DFT results

MgHgS2 [R-3m], +1% biaxial strain in the (0001) plane, other dimensions held | DD-RSH-CAM | calculated smallest direct gap 3.496 eV
monoclinic Sr<sub>2</sub>ZnAsBi [P2<sub>1</sub>/m] | DFT-r2SCAN | density 5.415 g/cm³ | mean distance to the nearest neighbour 2.703 Å | lattice constant a 7.740 Å | lattice constant b 4.543 Å | lattice constant c 9.555 Å | β of the conventional cell 106.8 °
tetragonal Co<sub>2</sub>GdSi<sub>2</sub> [I4/mmm] | DFT-PBEsol | volume 14.4 Å³/atom
rhombohedral CsClF<sub>6</sub> [R-3m] | DFT-HSE06 | mean electron mass 2.19 m_e
orthorhombic SnGaAgSc [Pmmm] | LAK | volume 20.6 Å³/atom
In4AlP4Sb [Imm2] | BLYP | volume 28.5 Å³/atom
tetragonal HgNa<sub>2</sub>Se<sub>2</sub> [I4/mmm] | N12 | energy of formation -0.64 eV/atom
rhombohedral MgTe [R-3m], uniaxially strained by -2% along [11-20] | MVS | calculated smallest direct gap 3.387 eV; vs experimental value: unstrained MgTe (F-43m): band gap = 3.6 eV
Tl2MnSnS4 [I-42m] | PBEsol+U | largest spin moment on one atom 4.523 μB
Rh2CuAl3 [Cmmm] | DFT-r2SCAN | lattice constant a 4.210 Å | lattice constant b 12.70 Å | lattice constant c 2.959 Å | density 7.356 g/cm³ | mean distance to the nearest neighbour 2.565 Å
orthorhombic PdV<sub>2</sub>Si<sub>2</sub> [Immm] | DFT-r2SCAN | energy of formation -0.43 eV/atom
orthorhombic Cu<sub>4</sub>LaSrSi<sub>4</sub> [Cmmm] | DFT-PBEsol | energy of formation -0.52 eV/atom
rhombohedral PdCoSi<sub>4</sub> [R-3m] | DFT-PBEsol | volume 14.0 Å³/atom
orthorhombic YBO<sub>2</sub>Se [Cmc2<sub>1</sub>] | DFT-PBEsol | energy of formation -2.51 eV/atom
BeCdSSe [R3m] | DFT-HSE06 | calculated band gap 2.09 eV
rhombohedral InAlPdBa [R3m] | r2SCAN+SOC | volume 27.2 Å³/atom